First-principles data

[r2SCAN] graphite (C) (P63/mmc), sheet, 3 layers: work function = 4.34 eV [measured: C (graphene, P63/mmc): work function 4.5 eV (monolayer, UPS)]